## Li3As (space group P63/mmc), on the lattice of Li3Sb
PBE results
bulk modulus K: 15 GPa

## GaSe, sheet
PBE results
electron affinity χ: 3.79 eV

## TiNi (nickel titanium) (space group P-6m2, #187), under 7.5 GPa pressure
PBEsol results
cell parameter a: 2.682 angstrom
unit cell dimension c: 4.020 angstrom
density: 7.066 g/cm3
average nearest-neighbour interatomic distance: 2.537 angstrom
mean bond length between the Ni site and its 12 nearest neighbours: 2.610 angstrom
experimental value: TiNi (austenite, Pm-3m) at ambient pressure: density 6.45 g/cm³

## CdCl2 (cadmium(II) chloride) (space group R-3m, #166)
PBE+D3(BJ) results
remark: without LO-TO splitting
highest optical phonon frequency at Γ: 224 1/cm

## SnSe2 (tin(IV) selenide), sheet, under an in-plane biaxial strain of +1.2%
revPBE results
computed electronic band gap: 0.90 eV

## InGa2PSb2 (space group P3m1, #156)
PBE+D3(BJ) results
density of states N(E) averaged over approximately E_F ± 0.2 eV: 0.086 states/eV per atom

## low cristobalite (silicon dioxide), +1.5% shear deformation between [110] and [001]
non-SCC DFTB (tight binding) results
strain energy: 0.673 meV atom⁻¹
σ_shear: 1.069 GPa

## TiSnSe4 (space group Imma, #74)
MACE-MPA-0 (machine-learned potential) results
average volume per atom: 26.0 Å³/atom

## HfSiO4 (hafnium orthosilicate) (space group F-43m, #216), biaxially strained by -1.6% in the (001) plane
PBEsol results
average volume per atom: 22.9 Å³/atom
experimental value: unstrained HfSiO4 (I41/amd): volume 10.73 Å³/atom (diffraction)

## Cs2SnBr6 (space group Fm-3m), on the lattice of Cs2SnI6
PBE results
remark: without LO-TO splitting
highest optical phonon frequency at Γ: 190 1/cm

## SiGe (space group P63mc)
HSE06@PBE results
computed electronic band gap: 1.08 eV
experimental value: Si0.5Ge0.5 (alloy, amorphous): optical gap 1.43 eV (film, hydrogenated a-Si,Ge:H, about 50 at.% Ge, magnetron sputtered, Tauc plot)

## GaAl2As3 (space group P3m1, #156)
HSE06@PBE results
computed minimum direct band gap: 1.898 eV